Computed values

r2SCAN+SOC run on tetragonal AgAu3Bi2 (I4/mmm) finished: formation energy = 0.15 eV per atom
TPSS run on trigonal CuH6IrK2 (P-3m1) finished: formation energy = -0.23 eV per atom
LDA run on Rb6OTe2 (Fm-3m) finished: formation energy = -1.11 eV per atom
PBEsol run on monoclinic In2Li2STe3 (C2) finished: formation energy = -0.66 eV per atom
HSE06 run on cubic CuRh2Zr (Fm-3m) finished: formation energy = -0.72 eV per atom
SevenNet-0 (machine-learned potential) run on tetragonal BrCs4IO (I4mm) finished: formation energy = -1.46 eV per atom
r2SCAN run on tetragonal La2Ni3P4 (P-4m2) finished: formation energy = -1.10 eV per atom
PBEsol run on monoclinic Br4InRb2Tl (P2/m) finished: formation energy = -1.31 eV per atom
r2SCAN+rVV10 run on hexagonal MnSi2 (P6222) finished: formation energy = -0.19 eV per atom
TM run on hexagonal AgInZr (P63/mmc) finished: formation energy = -0.25 eV per atom
MS2 run on rhombohedral NaRhS2 (R-3m) (remark: doubtful: it includes the strain energy of another functional's geometry) finished: formation energy = -0.87 eV per atom
r2SCAN run on orthorhombic CdSSeZn (Pmc21) finished: formation energy = -0.85 eV per atom
PET-MAD-S 1.6 (machine-learned potential) run on tetragonal CaCl4Sr (P4/nmm), m/n superlattice, m = 2, n = 2 finished: formation energy = -2.79 eV per atom
LDA run on tetragonal Ba2OTe (P4/nmm) finished: formation energy = -2.32 eV per atom
GAM run on monoclinic CTiV (P21/m) finished: formation energy = -0.16 eV per atom
HSE06 run on rhombohedral Rh5Sn (R32) (remark: doubtful: it includes the strain energy of another functional's geometry) finished: formation energy = -0.16 eV per atom
HSE06 run on Fe2NiPd (Cmmm) finished: formation energy = -0.23 eV per atom
WC run on tetragonal Au2PtZn (P4/mmm) finished: formation energy = -0.26 eV per atom
PBEsol run on MgNb2O6 (Amm2) finished: formation energy = -2.62 eV per atom [measured: MgNb2O6 (Pbcn): formation enthalpy -2576 kJ/mol, or -2.966 eV/atom (powder, DSC heat of reaction of MgO with Nb2O5)]
SG4 run on orthorhombic C2TaTi (Pmmn) finished: formation energy = -0.84 eV per atom
LDA run on NbPtSi (P63mc) finished: formation energy = -0.67 eV per atom
SCAN run on trigonal Al2Ge2MgSr (P-3m1) finished: formation energy = -0.32 eV per atom
r2SCAN+rVV10 run on trigonal Ga2MnNi3 (P-3m1) finished: formation energy = -0.39 eV per atom
SCAN+rVV10 run on Y4S3O4 (Amm2) finished: formation energy = -3.30 eV per atom
PET-OMat-S+D3(BJ) (machine-learned potential) run on cubic Br6Cs2Pb (Fm-3m) finished: formation energy = -1.42 eV per atom
LDA run on tetragonal Ca3Hf2O7 (I4/mmm) (remark: doubtful: it includes the strain energy of another functional's geometry) finished: formation energy = -3.54 eV per atom
r2SCAN run on hexagonal AlPt2Sc (P63/mmc) finished: formation energy = -1.26 eV per atom
MACE-MPA-0 (machine-learned potential) run on Mg3ZnO4 (I4/mmm) finished: formation energy = -2.49 eV per atom
PBEsol run on GaAl3As4 (Pmm2) finished: formation energy = -0.40 eV per atom
PET-OMat-S (machine-learned potential) run on CdSnAsSb (R3m) finished: formation energy = -0.06 eV per atom
PBEsol run on MgCdZn2O4 (R3m) finished: formation energy = -1.61 eV per atom
rVV10 run on monoclinic Br4ClISc2 (Cm) finished: formation energy = -2.01 eV per atom